YAl2GaN4 (Cmmm), on the lattice of ScAl2GaN4 / GGA-PBEsol (remark: doubtful) / direction-averaged hole mass m_h (harmonic mean): 0.575 mₑ
SbInF₆ (R3̄, No. 148) / GGA-PBEsol (remark: doubtful: it relaxed to a cell whose proportions differ from the given one's by over 8%; without LO-TO splitting) / highest optical phonon frequency at Γ: 532 cm⁻¹
Sb4MnSe8 (R-3m) / GGA-PBEsol / DOS near E_F (about ±0.4 eV): 0.394 states/eV per atom / electron spin polarization in an energy window around E_F: 12.16 % / maximum atom-resolved spin moment: 3.695 Bohr magnetons
Cd₂Hg₃Te₅ (I4̄m2, No. 119) / Stillinger-Weber (force field) / Hill shear modulus: 16.51 GPa / Young's modulus E in the Hill approximation: 43.85 GPa / elastic modulus C11: 66.61 GPa / elastic modulus C12: 26.68 GPa / elastic modulus C13: 34.04 GPa / elastic modulus C33: 59.11 GPa
PbZn₄Te₅ (R3̄m, No. 166) / GGA-PBEsol / cell volume per atom: 24.5 Å³/atom
B20 PtAl (P213) / HSE06 / computed band-gap energy: 0.00 eV [lab value: band gap = 0 eV (a metal, no gap)]
AlIn₅As₆ (P31m, No. 157) / r²SCAN / enthalpy of formation: -0.42 eV per atom
MgRuIrSn (F4̄3m, No. 216) / GGA-PBEsol / elastic modulus C44: 116.7 GPa / Voigt-Reuss-Hill Poisson ratio ν_VRH: 0.274 / longitudinal acoustic velocity (polycrystalline average): 5.245 km/s / speed of sound (shear waves, polycrystal): 2.926 km/s / Debye temperature from elastic constants: 389.9 K
Mn₆S₃SeTe₂ (Cm, No. 8) / GGA-PBEsol / density ρ: 4.309 g/cm3 / average nearest-neighbor distance: 2.456 Å / lattice parameter a: 15.17 Å / b: 4.082 Å / c: 9.814 Å / cell angle beta (conventional cell): 105.5 deg
Sc₃InAlN₅ (R3m, No. 160), at 4 GPa / rev-vdW-DF2 / direction-averaged hole mass m_h (harmonic mean): 0.603 mₑ
Hf₂Zr₂C₃O (R3̄m, No. 166) / HISS+SOC / DOS near E_F (about ±0.2 eV): 0.227 states/eV per atom
WIr₅ (Amm2, No. 38), +2.4% biaxial strain in the (100) plane, other dimensions held / r²SCAN / average nearest-neighbor distance: 2.730 Å / shortest W nearest-neighbour distance: 2.731 Å / longest W bond length in the first coordination shell: 2.843 Å
C₄H₆O₂ (P2₁/c, No. 14), at 6 GPa / evGW0@r²SCAN / computed band-gap energy: 8.55 eV
P2Se3 (P-3m1) / r²SCAN+D3(BJ) / incompressibility: 44 GPa
CuAu-type CuInS₂, -1.6% biaxial strain in the (001) plane / HSE06 / lattice parameter a: 3.881 Å / c: 5.633 Å / density ρ: 4.745 g/cm3 / average nearest-neighbor distance: 2.365 Å / shortest S nearest-neighbour distance: 2.331 Å / longest S bond length in the first coordination shell: 2.469 Å [lab value: unstrained CuInS2 (chalcopyrite, I-42d): density = 4.71 g/cm³; unstrained CuInS2 (P-4m2): a = 3.932, c = 5.498 Å (single crystal, single-crystal X-ray diffraction)]
Bi₃InSe₆ (R3m, No. 160) / rev-vdW-DF2 / cell volume per atom: 28.1 Å³/atom